Simulation summary

tetragonal VGeSb in I4mm by HSE06 hybrid DFT -> calculated bandgap energy 0.00 eV
tetragonal BSi2As in I-42d, -0.75% isotropic strain within the (001) plane by r2SCAN meta-GGA -> V/N 16.1 Å³/atom
hexagonal Ca2SrBr6 in P-62m by HSE06 hybrid DFT -> V/N 28.7 Å³/atom
A-gadolinium oxide by DFT (PBEsol) -> V/N 13.9 Å³/atom [observed: Gd2O3 (Ia-3): volume = 15.70 Å³/atom (diffraction)]
orthorhombic BaCa2Se2S in Imm2 by r2SCAN+SOC -> V/N 28.8 Å³/atom
rhombohedral Cd6ZnTe7 in R3m by Stillinger-Weber (force field) -> incompressibility 44 GPa
trigonal SnGeHfO6 in P312 by revPBE0 -> elastic tensor component C33 277.2 GPa, elastic tensor component C44 121.3 GPa, isotropic Poisson ratio (VRH) 0.280, longitudinal wave speed cL in a polycrystal 6.823 km s⁻¹, polycrystalline transverse sound velocity 3.771 km s⁻¹, θD from elastic constants 558.4 K
orthorhombic AgSn2Te3 in Immm, +2% uniaxial strain parallel to [010] by HSE03 -> D(E) averaged from about 0.2 eV below to about 0.2 eV above EF 0.366 states/eV per atom, strain energy 2.734 meV per atom, σ (uniaxial, tension positive) 1.549 GPa
half-Heusler ScAuSn in F-43m, at 4 gigapascals by mBJ -> calculated bandgap energy 0.28 eV
tetragonal Zn4SSeTe2 in I-42m by revPBE0 -> incompressibility 54 GPa
triclinic Pt4AsP6N in P1 by PET-OMAD-S (machine-learned potential) -> incompressibility 172 GPa
tetragonal Ag2HgSiSe4 in I-42m, +2.25% shear deformation between [110] and [001] by HISS -> calculated bandgap energy 1.34 eV